{"formula": "Mo2AuC", "sg": "R-3m", "xc": "r2SCAN", "formation energy [eV per atom]": 0.01}
{"formula": "chalcopyrite CuInSe2", "sg": "I-42d", "xc": "PBEsol", "volume [Å³ per atom]": 24.1, "measured": "volume = 24.26 Å³/atom (diffraction)"}
{"formula": "MnVZr₂", "sg": "R-3m, rhombohedral", "case": "in the Zr₂VW lattice", "xc": "v2-sregTM", "density of states within about 0.4 eV of the Fermi level [states/eV per atom]": 1.119, "largest spin moment on one atom [μB]": 2.054}
{"formula": "Nb₃C₂P", "sg": "P6₃/mmc, hexagonal", "xc": "PET-MAD-S 1.6 (machine-learned potential)", "bulk modulus [GPa]": 220}